{"compound": "(110) Be₇Cd₈SnGe₁₆P₃₂ surface", "space_group": "#82", "method": "r²SCAN", "surface energy γ [J m⁻²]": 0.70}
{"compound": "monoclinic Ca₂Nb₂O₇", "system": "silver replacing calcium", "method": "r2SCAN, against HSE06's band edges", "depth of the donor charge transition level from the CBM [eV]": 3.22, "acceptor level above the VBM [eV]": 1.96, "distance of the deepest charge transition level from the closer band edge [eV]": 1.96, "peak emission energy Eem of the defect [eV]": 1.56, "classical capture barrier [eV]": 0.56}
{"compound": "As₂Te₂S", "space_group": "#14", "method": "HSE06", "calculated band gap [eV]": 1.54}
{"compound": "BiSbS3", "space_group": "Pnma", "method": "r2SCAN+rVV10", "atomic volume [Å^3/atom]": 24.8}
{"compound": "cubic SrSnO₃", "system": "neutral oxygen monovacancy, O-rich limit", "method": "r²SCAN", "E_form [eV]": 4.33}
{"compound": "Sc6ReO12", "space_group": "R-3", "method": "r2SCAN+rVV10", "ΔHf [eV/atom]": -3.47}
{"compound": "Hf2Be2In", "space_group": "P4/mbm", "system": "(301) surface", "method": "r²SCAN", "surface energy γ [J m⁻²]": 2.18}
{"compound": "BaTa4O11", "space_group": "P6322", "method": "HSE06", "calculated band gap [eV]": 5.01}
{"compound": "NiAsO₄", "space_group": "#109", "method": "r2SCANh", "calculated lowest direct bandgap [eV]": 1.26, "calculated electronic band gap Eg with SOC included [eV]": 1.09, "D_calc [g/cm³]": 5.94, "energy above the lowest-energy combination of other phases [meV/atom]": 107}
{"compound": "Sc₃Ge₄", "space_group": "#63", "method": "r²SCAN", "D_calc [g/cm³]": 5.32, "energy above the lowest-energy combination of other phases [meV/atom]": 25, "E_coh [eV/atom]": 4.68, "total density of states (TDOS) at EF [per eV per atom]": 0.30}
{"compound": "LiSc(SeO₄)₂", "space_group": "#82", "method": "r²SCAN", "remark": "without LO-TO splitting", "highest-frequency Γ mode without LO–TO splitting [1/cm]": 840}
{"compound": "Zr₄FeCo", "space_group": "#97", "method": "r²SCAN", "ΔHf [eV/atom]": -0.07}
{"compound": "M-NdTaO₄", "method": "r²SCAN", "atomic volume [Å^3/atom]": 13.3, "expt.": "volume 13.12 Å³/atom (diffraction)"}
{"compound": "Ag₂CuPSe₄", "space_group": "#121", "method": "r2SCAN+rVV10", "calculated band gap [eV]": 0.22}
{"compound": "Bi₃O₂S₃", "space_group": "#139", "system": "neutral bismuth monovacancy", "method": "r2SCAN+rVV10", "M_tot(with vacancy) − M_tot(pristine) [μB]": 0.00}
{"compound": "MgRuSn₂", "space_group": "#225", "method": "r²SCAN", "atomic volume [Å^3/atom]": 18.7}
{"compound": "MgZn₂Se₂S", "space_group": "#36", "method": "HSE06", "calculated lowest direct bandgap [eV]": 3.18, "calculated electronic band gap Eg with SOC included [eV]": 3.09}
{"compound": "Cr₄₇SnC₄₈", "space_group": "#189", "method": "r²SCAN", "ΔHf [eV/atom]": 0.15}
{"compound": "Ce3GeTe2", "space_group": "C2/m", "system": "(111) surface", "method": "r²SCAN", "E_vac − EF [eV]": 2.90}
{"compound": "Sb₂OSe₂", "space_group": "#129", "method": "r2SCAN+rVV10", "D_calc [g/cm³]": 6.29, "energy above the lowest-energy combination of other phases [meV/atom]": 96, "E_coh [eV/atom]": 3.35}
{"compound": "Ca4Al6O13", "space_group": "I-43m", "method": "HSE06", "calculated band gap [eV]": 5.56}
{"compound": "Bi₇Ge₈NbTe₂₀", "space_group": "#8", "method": "r2SCAN+rVV10", "bulk modulus [GPa]": 31}
{"compound": "(10-11) Ni₂HfSb surface", "space_group": "#194", "system": "spin polarization neglected", "method": "r2SCAN+rVV10", "E_vac − EF [eV]": 4.10}
{"compound": "InAlP₂", "space_group": "#115", "method": "DD-r2SCANH with spin-orbit coupling", "calculated band gap [eV]": 2.41, "expt.": "Al0.5In0.5P (alloy, F-43m): smallest direct gap 2.69 eV (film, 5 K)"}
{"compound": "Hf7TiO16", "space_group": "P-1", "method": "HSE06", "remark": "without LO-TO splitting", "highest-frequency Γ mode without LO–TO splitting [1/cm]": 799}
{"compound": "CdIn₅O₈", "space_group": "#216", "method": "r²SCAN", "ΔHf [eV/atom]": -1.69}
{"compound": "Ga24TiSi5O48", "space_group": "P2/m", "method": "r2SCANh", "ΔHf [eV/atom]": -2.29}
{"compound": "Zr5O2N5", "space_group": "C2/m", "system": "interstitial N", "method": "r²SCAN", "binding energy Eb of one inserted N atom [eV]": -1.21, "volume occupied by a single inserted N atom [Å3]": 3.3, "net spin moment change of the simulation cell after inserting one nitrogen atom [μB]": 0.00}
{"compound": "Sc₇Ru₂Te₂", "space_group": "#44", "method": "r2SCAN+rVV10", "ΔHf [eV/atom]": -0.75}
{"compound": "orthorhombic BiTaO₄", "method": "HSE06", "calculated band gap [eV]": 4.44, "expt.": "BiTaO4 (phase not stated): band gap 2.7 eV"}
{"compound": "BaAgBi", "space_group": "#194", "method": "r²SCAN", "shear modulus G [GPa]": 24, "modulus of elasticity in tension [GPa]": 60}
{"compound": "KNa₃Ga₄Se₆", "space_group": "#12", "method": "r2SCAN+rVV10", "bulk modulus [GPa]": 33}